First-principles data

rutile (TiO$_2$), (1 1 0) facet, 9.7 Å thick film
functional: PBE+U
ionization potential: 7.40 eV
experimental value: ionisation energy = 8.2 eV ((110) face)

4H-SiC(10$\bar{1}$0) surface, H-terminated 10.7 Å slab
functional: PBE0@PBE
ionization potential: 5.97 eV

BiSb3S3Te3, Se substituting for Te (site 1 of 3) in a sheet, 1 in 6
functional: HSE06@PBE
remark: doubtful
ionization potential: 5.26 eV

AlN [F-43m], (110) surface, 4.7 Å film
functional: WC
ionization potential: 5.21 eV
experimental value: AlN (P63mc): ionisation energy = 9.5 eV (air-exposed epitaxial film, unchanged after sputter and anneal, synchrotron ARUPS)

Bi$_2$SbGaTe$_6$ [Cm], ultrathin sheet, thickness of 2 layers
functional: DFT (LDA)
remark: doubtful
ionization potential: 5.14 eV

Zn$_2$SSe(11$\bar{2}$0) surface [R3m], 4.0 Å thick film
functional: rev-vdW-DF2
ionization potential: 6.13 eV

CuBiSeO(1 0 0) surface [P4/nmm], 3.9 Å thick film
functional: DFT (r2SCAN)
ionization potential: 3.89 eV

wurtzite AlSb(11$\bar{2}$0) surface [P6$_3$mc], 8.7 Å thick film
functional: rSCAN
ionization potential: 5.35 eV
experimental value: AlSb (F-43m): ionisation energy = 5.2 eV

AlGaN$_2$(11$\bar{2}$0) surface [P3m1], 4.8 Å thick film
functional: DFT (LDA)
ionization potential: 5.76 eV

CuPt-ordered AlInP$_2$(11$\bar{2}$0) surface [R3m], 8.0 Å thick film
functional: DFT (LDA)
ionization potential: 5.71 eV

Sn$_2$Ge$_2$SSe$_3$ [Pm], ultrathin sheet, thickness of 2 layers
functional: rev-vdW-DF2
remark: doubtful
ionization potential: 4.95 eV

Zn$_2$CaSb$_2$(10$\bar{1}$1) surface [P$\bar{3}$m1], 10.4 Å thick film
functional: DFT (r2SCAN)
ionization potential: 4.24 eV